| Crystal | Space group | System | Functional | Result | experiment |
|---|---|---|---|---|---|
| SrBaCl2Br2 | P4mm, no. 99 | - | PET-OMAD-S (machine-learned potential) | E_mix (ref. SrClBr and BaClBr, both P4/nmm) 6.172 meV atom⁻¹ | - |
| GaPtHfLi | F-43m, no. 216 | - | HSE06 | calculated E_g^dir 2.596 eV | - |
| NiMnP4 | P2/m, no. 10 | - | SevenNet-l3i5 (machine-learned potential) | average volume per atom 13 A^3/atom | - |
| CdMg2Te3 | Cmc21, no. 36 | - | PET-OMAD-S (machine-learned potential) | average volume per atom 34 A^3/atom | - |
| InTi2N | R-3m, no. 166 | - | SOGGA | average volume per atom 14 A^3/atom | - |
| wolframite-type MgWO4 | P2/c | +1.6% biaxial strain in the (001) plane, other dimensions held | HSE06 | calculated bandgap 4.8 eV | unstrained MgWO4 (wolframite, monoclinic, P2/c): band gap = 4.06 eV |
| SnSi6C | Pm | -2.25% biaxial strain in the (100) plane, other dimensions held | HSE06 | calculated bandgap 0.0 eV | - |
| K3AuI2 | I4/mmm | - | PET-MAD-S 1.6 (machine-learned potential) | incompressibility 12 GPa | - |
| Mn2RhB2 | Cmmm | +1.5% shear strain between [010] and [001] | r2SCAN | average nearest-neighbor distance 2.054 Å; shortest Rh–neighbor distance in the first coordination shell 2.253 Å; maximum first-shell bond length around rhodium 2.253 Å | - |
| Al2CuAgS4 | I-42m, no. 121 | - | PET-OMAD-S (machine-learned potential) | incompressibility 80 GPa | - |
| Cd5S3Te2 | I-4m2, no. 119 | - | revTPSS | conduction-band effective mass 0.09 m_0 | - |
| SnRh6Sb | Fm-3m, no. 225 | - | r2SCAN | electron-phonon coupling parameter 0.482; electronic mean free path at T = 300 K 4.874 nm | - |